{"formula": "zinc-blende gallium antimonide", "sg": "F-43m", "xc": "SCAN", "remark": "without LO-TO splitting", "highest zone-center phonon frequency [cm⁻¹]": 223, "observed": "highest zone-centre phonon = 225.6 cm⁻¹ (zinc blende, Raman scattering)"}
{"formula": "stibiocolumbite (NbSbO4)", "xc": "r²SCAN+rVV10, corrected for spin-orbit coupling", "theoretical band gap [eV]": 2.90, "observed": "band gap = 3.1 eV (powder)"}
{"formula": "Heusler Rh2MnGe", "xc": "r²SCANh", "net magnetic moment [μB per atom]": 1.26, "observed": "saturation moment per atom = 1.07 μB (L2_1)"}
{"formula": "chalcopyrite AgFeSe2", "xc": "optB86b-vdW", "lattice constant a [Å]": 5.877, "lattice constant c [Å]": 10.855}
{"formula": "α-silver gallium oxide", "xc": "HSE06", "formation energy [eV per atom]": -1.28}
{"formula": "tetragonal CsPb2Br5", "sg": "I4/mcm", "xc": "LDA", "lattice constant a [Å]": 8.260, "lattice constant c [Å]": 14.540, "observed": "a = 8.476, c = 15.197 Å (powder XRD)"}
{"formula": "arsenic(III) iodide", "sg": "R-3", "xc": "LAK", "formation energy [eV per atom]": -0.18, "observed": "formation enthalpy = -58.2 kJ/mol (D0_5, trigonal, 298 K)"}
{"formula": "magnesium ferrite", "sg": "Imma", "case": "r2SCAN-D4 optimized structure", "xc": "HSE06", "remark": "on the structure from r²SCAN+D4", "electronic permittivity": 4.69}
{"formula": "A15 V3Ge", "xc": "r²SCAN+D3", "spin moment of V [μB]": 0.13}
{"formula": "AgCd2GaS4", "sg": "Pmn21", "xc": "HSEsol", "lattice constant a [Å]": 8.092, "lattice constant b [Å]": 6.867, "lattice constant c [Å]": 6.564, "observed": "a = 8.139, b = 6.939, c = 6.601 Å (on the paper's own axes)"}
{"formula": "hexagonal Ce3Al", "xc": "rev-vdW-DF2", "formation energy [eV per atom]": -0.14, "observed": "formation enthalpy = -22 kcal/mol (298 K)"}
{"formula": "rock-salt calcia", "case": "r2SCAN-D4 optimized structure", "xc": "r²SCAN", "remark": "of the electrons alone, at long wavelengths", "refractive index": 1.88, "birefringence": 0.000, "observed": "refractive index = 1.84 (NaCl type, average over various wavelengths)"}
{"formula": "KInS2", "sg": "C2/c", "case": "lattice parameters and atomic positions from r2SCAN+rVV10", "xc": "TASK", "theoretical least direct gap [eV]": 3.81}
{"formula": "boron subphosphide", "sg": "R-3m", "xc": "r²SCAN", "lattice constant a [Å]": 5.979, "lattice constant c [Å]": 11.834, "observed": "a = 5.984, c = 11.85 Å (boron carbide type, 300 K, X-ray diffraction)"}
{"formula": "Magnéli phase V5O9", "sg": "P-1", "xc": "BEEF-vdW", "volume [Å³ per atom]": 10.3, "observed": "volume = 9.99 Å³/atom (diffraction)"}
{"formula": "zinc-blende manganese monosulfide", "xc": "BLYP", "spin moment of Mn [μB]": 3.91, "observed": "ordered moment = 5 μB (β, for Mn, 4.7 K)"}
{"formula": "chalcopyrite cadmium germanium arsenide", "sg": "I-42d", "case": "lattice parameters and atomic positions from r2SCAN+rVV10", "xc": "r²SCANh", "theoretical band gap [eV]": 0.60, "observed": "band gap = 0.54 eV (298 K)"}
{"formula": "defect chalcopyrite HgIn2Te4", "sg": "I-4", "xc": "revTPSS", "lattice constant a [Å]": 6.312, "lattice constant c [Å]": 12.498, "observed": "a = 6.186, c = 12.37 Å (defect chalcopyrite (uncertain), 298 K)"}
{"formula": "caesium metavanadate", "sg": "Pbcm", "xc": "HSE06", "remark": "it relaxed far from the starting structure", "volume [Å³ per atom]": 22.1, "observed": "volume = 19.11 Å³/atom (diffraction)"}
{"formula": "cerium hexaboride", "sg": "Pm-3m", "xc": "RPBE", "longitudinal speed of sound [km/s]": 8.11, "transverse speed of sound [km/s]": 4.90, "Debye temperature [K]": 716, "observed": "Debye temperature = 390 K"}
{"formula": "alpha-strontium metasilicate", "xc": "LDA", "volume [Å³ per atom]": 14.2, "observed": "volume = 14.87 Å³/atom (293 K, diffraction)"}
{"formula": "C14 zirconium dialuminide", "xc": "LAK", "formation energy [eV per atom]": -0.64, "observed": "formation enthalpy = -169 kJ/mol (give or take 0.023, at 298 K, by solution calorimetry)"}
{"formula": "rock-salt strontium sulphide", "xc": "B3LYP", "TO phonon at Γ [cm⁻¹]": 170, "observed": "zone-centre TO phonon = 185 cm⁻¹"}
{"formula": "cementite-type Pd3Si", "xc": "r²SCAN", "formation energy [eV per atom]": -0.61, "observed": "formation enthalpy = -253 kJ/mol (298 K)"}